DFT results

GFN1-xTB (tight binding) gives 3C-GaP a V/N of 23 Å^3/atom. Measurements on it find a volume of 20.24 Å³/atom (diffraction).
GGA-PBE predicts that tetragonal LaYAl2O6 (P4/mmm) has a V/N of 11 Å^3/atom.